Crystal	Symmetry	Case	measured	Functional	Result
SrZnGaP₂	R3̄m	-	-	HSE06	theoretical least direct gap 1.00 eV
6H-PbI2	P3m1	-	PbI2 (hexagonal, P-3m1): band gap = 2.32 eV (298 K)	HSE06	theoretical least direct gap 2.88 eV
PbV₂O₆	C2/m	-	PbV2O6 (Pnma): band gap = 2.6 eV	HSE06	theoretical least direct gap 3.19 eV
KGeP	P6₃mc	-	-	HSE06	theoretical least direct gap 1.62 eV
LiSrBr₃	Cmcm	-	-	HSE06	theoretical least direct gap 5.74 eV
NaTlCr2O8	I-4	-	-	HSE06	theoretical least direct gap 1.85 eV
ZrICl3	Pc	-	-	HSE06+D3	theoretical least direct gap 3.32 eV; density 3.49 g/cm³; energy above competing phases 18 meV/atom
β-GaO(OH)	Pmn21	-	GaO(OH) (Pnma): band gap = 4.9 eV (nanostructure, UV-vis absorption)	HSE06	theoretical least direct gap 5.21 eV
cubic perovskite KPaO₃	-	-	-	HSE06	theoretical least direct gap 5.36 eV; theoretical band gap with spin-orbit coupling 4.29 eV
BP	R3m	-	BP (F-43m): smallest direct gap = 4.25 eV (film, photo- and electroreflectance)	HSE06	theoretical least direct gap 3.86 eV
CuAlCl4	P-42c	-	optical gap = 4.3 eV (powder, diffuse reflectance edge)	rev-vdW-DF2	theoretical least direct gap 2.71 eV
KLi3F4	P4mm	no spin	-	r²SCAN+U	theoretical least direct gap 6.15 eV
In2GaAsSe3	P3m1	-	-	HSE06+D3	theoretical least direct gap 1.47 eV; density 5.80 g/cm³
cubic K₂PtBr₆	-	-	-	HSE06	theoretical least direct gap 1.96 eV
BiTeCl	P6₃mc	-	band gap = 0.77 eV (an absorption edge that doping may raise slightly, at 5 K, by infrared transmission, on thin flakes)	HSE06	theoretical least direct gap 1.87 eV
Li₂BaTa₂O₇	I4/mmm	-	-	HSE06	theoretical least direct gap 4.06 eV